Computed values

## PbI2, nanosheet
PBE0@PBE results
calculated minimum vertical band gap: 4.293 eV

## Zr2Se3Te [P3m1]
PBE+D3(BJ) results
electronic density of states near the Fermi level (within about 0.2 eV): 0.351 states/eV per atom

## Cr2GeO4F2 [Pnma], same cell size and shape as V2GeO4F2
DFT (PBEsol) results
remark: doubtful
harmonic mean of the directional hole effective masses: 5.030 mₑ

## Cr3InN4 [Pm-3m]
SevenNet-l3i5 (machine-learned potential) results
remark: not the ground state
G_VRH: 88.55 GPa
Hill Young's modulus EH: 232.4 GPa
C11: 351.1 GPa
C12: 133.6 GPa
C44: 77.16 GPa
ν_VRH: 0.312

## Pb2CGe [P3m1]
PET-OMat-S (machine-learned potential) results
remark: without LO-TO splitting
highest Γ-point phonon frequency: 403 1/cm

## zinc-blende InP [F-43m], -1.5% biaxial strain in the (001) plane
DFT (PBEsol) results
ρ_calc: 4.855 g/cm³
average nearest-neighbour interatomic distance: 2.530 Å
minimum first-shell coordination distance d_min of P: 2.530 Å
maximum distance from P to its first-shell neighbors: 2.530 Å
strain perpendicular to the (001) plane: 1.659 %
measured: unstrained InP (F-43m): density = 4.79 g/cm³ (300 K)

## MgSO4 [I-4]
HSE06@PBE results
calculated VBM–CBM gap: 7.45 eV

## MgZn5O6 [Cm], -3% uniaxial strain along [100]
DFT (PBEsol) results
maximum distance from Zn to its first-shell neighbors: 1.988 Å
average strain perpendicular to the loading direction: 1.062 %

## BaAl2HfO6 [R32]
SevenNet-l3i5 (machine-learned potential) results
remark: without LO-TO splitting
highest Γ-point phonon frequency: 723 1/cm

## GeWO5 [I4mm], at 20 GPa
DFT (PBEsol) results
a: 5.010 Å
c-axis lattice parameter: 7.864 Å
ρ_calc: 5.662 g/cm³
average nearest-neighbour interatomic distance: 1.741 Å
mean distance between the germanium site and the 5 closest atoms: 1.747 Å

## tetragonal Mn2Sb [P4/nmm]
DFT (PBEsol) results
net magnetic moment μ: 0.00 μB per atom
measured: saturation moment per atom = 0.624 μB (Cu2Sb (C38) type, extrapolated to 0 K, magnetization)

## AsSbSe2Te [R3m]
GLLB-SC results
remark: doubtful: the k-points may have missed a band edge, or a crossing of bands
harmonic mean of the directional hole effective masses: 0.116 mₑ

## Sc4InN5 [R-3m], -1% biaxial strain in the (0001) plane
DFT (PBE) results
harmonic mean of the directional hole effective masses: 0.396 mₑ
strain energy: 3.555 meV atom⁻¹
mean in-plane stress σ∥ (positive = tensile): -4.661 GPa

## ScAlO3 [Cm]
hybrid DFT (HSE06) results
calculated minimum vertical band gap: 4.925 eV

## SiGe [Pmma], at a pressure of 1.5 GPa
DFT (PBEsol) results
volume: 21.1 Å^3/atom

## Y3AlO6 [R3]
SevenNet-l3i5+D3(BJ) (machine-learned potential) results
ΔEf: -3.40 eV atom⁻¹

## ScAlP2 [P3m1]
DFT (PBE) results
elastic Debye temperature θD: 321.1 K

## TiNbS4 [Cmmm]
PET-OMat-S (machine-learned potential) results
ΔEf: -1.01 eV atom⁻¹

## GaSBr [Pmmn]
rVV10 results
calculated minimum vertical band gap: 1.349 eV

## MoRu [P-6m2]
DFT (PBE) results
volume: 14.7 Å^3/atom

## ScInAlN3 [P21]
DFT (LDA) results
ΔE vs. Cc order: 0.171 meV atom⁻¹

## TaC [P63/mmc]
DFT (PBEsol) results
remark: doubtful
avg. Fermi velocity vF: 5.993 10⁵ m/s

## Mg2MnSe3 [C2/m], -1% biaxial strain parallel to (100)
PET-OMat-S (machine-learned potential) results
strain energy: 1.738 meV atom⁻¹
mean in-plane stress σ∥ (positive = tensile): -1.345 GPa

## HT-LiCoO2, +3% biaxial strain parallel to (0001)
DFT (PBE) results
remark: without LO-TO splitting
highest Γ-point phonon frequency: 545 1/cm
measured: unstrained LiCoO2 (rhombohedral layered, R-3m): highest zone-centre phonon = 595 cm⁻¹ (Raman spectroscopy)